1. lanthanum manganese silicide (LaMnSi2) [Cmcm], (001) face, 6.0 Å thick film: PBE workfunction 3.52 eV
2. hexagonal Na3Bi(10-10) slab [P63/mmc], 14.0 Å thick film: PBEsol workfunction 3.16 eV
3. WPBr [R3m], 2D sheet, 3-layer slab: r²SCAN (remark: doubtful) workfunction 5.85 eV
4. niobium selenide (NbSe2) [P63/mmc], 2D sheet, 5-layer slab: PBE+D3(BJ) workfunction 5.60 eV [experimental value: NbSe2 (P63/mmc): work function = 5.9 eV]
5. Hf3CoPd2Ge3 [Amm2], (010) surface, 17.7 Å film: r²SCAN workfunction 3.66 eV
6. thallium bismuth sulfide (TlBiS2) [R-3m], (11-20) face, 6.2 Å thick film: PBE workfunction 4.32 eV
7. Pd-Au-Al compound PdAuAl4 [R-3m], (11-20) face, 8.5 Å thick film: PW91 workfunction 4.47 eV
8. tungsten iridium oxide (WIrO4) [Cmmm], (100) face, 13.1 Å thick film: PBEsol workfunction 5.65 eV
9. Mg-Al compound MgAl2 [P-3m1], (0001) face, 21.5 Å thick film: PBEsol workfunction 4.08 eV
10. HfSSe, neutral missing Se atom in a sheet, 36 atoms/cell: WC (remark: doubtful) workfunction 4.78 eV
11. VWCN(11-20) slab [R3m], 6.0 Å thick film: PBEsol workfunction 4.44 eV
12. Li2Mg [Cmcm], (100) surface, 4.9 Å film: PBEsol workfunction 2.77 eV